Ta5NbC2N4 [Cm] was studied in PBEsol (remark: doubtful: it includes the strain energy of another functional's geometry), where its formation energy per atom equals -1.00 eV/atom.
Within vdW-DF-cx, orthorhombic BiSbO4 [Cmmm, orthorhombic] is found to have a formation energy per atom of -1.22 eV/atom.
Within r²SCAN+D3(BJ), monoclinic SnZrS2Se2 [Cm, monoclinic] ((100) in-plane biaxial strain of +2.4%, no out-of-plane cell relaxation) (remark: doubtful) is found to have an electronic DOS in a window of about ±0.2 eV centered on the Fermi energy of 0.078 states/eV per atom.
Within r²SCAN+rVV10, CaF2-type NiSi2 is found to have an average volume per atom of 12.9 Å^3/atom. When NiSi2 (Fm-3m) is measured, the volume is 13.17 Å³/atom (diffraction).
Within PBEsol, orthorhombic Cu2CsBr3 [Cmcm, orthorhombic] is found to have a unit-cell parameter a of 10.38 angstrom, a b of 12.75 angstrom, a lattice parameter c of 5.241 angstrom, a density of 4.782 g/cm3 and a mean nearest-neighbor separation of 2.618 angstrom. Measurements on Cu2CsBr3 (Cmcm) find a = 9.871, b = 12.348, c = 5.813 Å (diffraction, on the paper's own axes).
Within MACE-MPA-0 (machine-learned potential), a sheet of GeS (+1% biaxial strain in its plane) is found to have a frequency of the lowest Γ-point optical mode (negative values denote imaginary frequencies) of 82.03 cm-1.
trigonal ordered Cd0.5Hg0.5S [P3m1, trigonal] (uniaxial [11-20] strain of +2%) was studied in PET-OMat-S (machine-learned potential), where its average volume per atom equals 26.7 Å^3/atom.
CuPt-ordered In0.5Ga0.5Sb [R3m, rhombohedral] was studied in PBEsol, where its unit-cell parameter a equals 4.465 angstrom, its lattice parameter c equals 21.96 angstrom, its density equals 5.624 g/cm3 and its mean nearest-neighbor separation equals 2.694 angstrom.
tetragonal ScBN2 [P4/mmm, tetragonal] was studied in PBE (remark: doubtful), where its electronic DOS in a window of about ±0.2 eV centered on the Fermi energy equals 0.174 states/eV per atom.
orthorhombic MgCl2 [Pmma, orthorhombic] was studied in r²SCAN+D4, where its average volume per atom equals 22.7 Å^3/atom. As measured, MgCl2 (P-3m1) has a volume of 22.68 Å³/atom (diffraction).
Within PBEsol, trigonal GaInAsSb [P3m1, trigonal] (external pressure of 1.5 GPa) is found to have a unit-cell parameter a of 4.262 angstrom, a lattice parameter c of 7.031 angstrom, a density of 5.725 g/cm3, a mean nearest-neighbor separation of 2.532 angstrom and an average of the 4 shortest interatomic distances from the As site of 2.574 angstrom.
Within RPBE, cubic ZrHfBa2O6 [Fm-3m, cubic] is found to have an average electron effective mass of 0.49 m0.
PbRuO3 [Pm-3m] was studied in PET-OMat-S (machine-learned potential), where its bulk modulus equals 165 GPa. In the lab, PbRuO3 (orthorhombic perovskite Pbnm, Pnma) shows a bulk modulus of 189.8 GPa (powder, 300 K, synchrotron XRD in diamond anvil cell).
Within r²SCAN+rVV10, Mo3ReS4Se4 [P3m1] (-1.5% biaxial strain in the (0001) plane) is found to have a net magnetic moment μ of 0.07 μB per atom.
Within PBEsol, rhombohedral HfSiC2 [R3m, rhombohedral] (uniaxial [1-100] strain of +1%) (remark: doubtful) is found to have an average electron effective mass of 0.46 m0.
Within PET-OMat-S (machine-learned potential), HfWV2Si4 [Pm] is found to have an average volume per atom of 14.5 Å^3/atom.
SnS2 [P63/mmc] was studied in optB88-vdW, where its structural energy difference relative to the P63mc form equals 273.4 meV per atom.
Within PBEsol, orthorhombic Nb3HfSi4 [Pmmm, orthorhombic] (external pressure of 4 GPa) is found to have a largest Si–ligand distance in the first coordination shell of 2.991 angstrom and a (V − V0)/V0 of -2.320 %.
orthorhombic ordered Si0.5Ge0.5 [Iba2, orthorhombic] ((001)-plane biaxial strain: +3.6%) was studied in Tersoff (force field), where its average volume per atom equals 20.4 Å^3/atom.
cubic SnIr2Li [Fm-3m, cubic] was studied in optB88-vdW, where its electronic DOS in a window of about ±0.2 eV centered on the Fermi energy equals 0.275 states/eV per atom and its average electron speed at the Fermi level equals 9.219 10⁵ m/s.
rhombohedral ordered InTe0.5Se0.5 [R3m, rhombohedral] was studied in vdW-DF-C09 (remark: doubtful: the gap is so narrow that the bands may be crossed or inverted), where its theoretical lowest direct bandgap equals 0.056 eV.
Within PBEsol, orthorhombic Al2Rh4NbTi [Pmm2, orthorhombic] is found to have a formation energy per atom of -0.63 eV/atom.
Within PBE, VTiNbO6 [Cm] (+3% biaxial strain in the (001) plane) is found to have a unit-cell parameter a of 14.95 angstrom, a b of 3.112 angstrom, a lattice parameter c of 4.646 angstrom, a density of 4.420 g/cm3, a mean nearest-neighbor separation of 1.953 angstrom and a minimum first-shell distance around O of 1.861 angstrom.
Within PBE+D3(BJ), AlSn [P-6m2] is found to have an average volume per atom of 24.3 Å^3/atom.
SnGe3Si2N8 [Pm] (+2.4% biaxial strain in the (001) plane) was studied in r2SCAN, where its average volume per atom equals 12.6 Å^3/atom.
Within PBEsol, CrVO4-type FePO4 (magnetic moments reversed on every other (001) plane) is found to have an average volume per atom of 10.8 Å^3/atom. Experimentally, FePO4 (P3121) has a volume of 13.73 Å³/atom (diffraction).
tetragonal Ru2Ba3O7 [I4/mmm, tetragonal] (uniaxial [001] strain of +2%) was studied in PBEsol, where its lattice parameter c equals 21.75 angstrom and its mean nearest-neighbor separation equals 2.184 angstrom.
vacancy-ordered double perovskite Cs2TeCl6 (uniaxial [110] strain of -1%) was studied in HSE06@PBE, where its theoretical lowest direct bandgap equals 3.615 eV.
SbVCl4I4 [Pmmm] (+4.5% shear strain between [100] and [001]) was studied in r²SCAN+rVV10, where its electronic DOS in a window of about ±0.2 eV centered on the Fermi energy equals 0.255 states/eV per atom, its spin polarisation of the electronic states near the Fermi level equals 8.08 % and its maximum spin magnetic moment on a single atom equals 1.179 μ_B.
CaMn2P2 [P-3m1] (spins alternating (11-20) planes) was studied in PBEsol, where its average volume per atom equals 16.2 Å^3/atom.
trigonal Ga2In2As3P [P3m1, trigonal] ((10-10)-plane biaxial strain: +1%) was studied in PBE (remark: doubtful: the gap is so narrow that the bands may be crossed or inverted), where its theoretical lowest direct bandgap equals 0.069 eV.
Within PBE+D3(BJ), PbZnSeTe [R3m] is found to have a theoretical bandgap of 0.79 eV.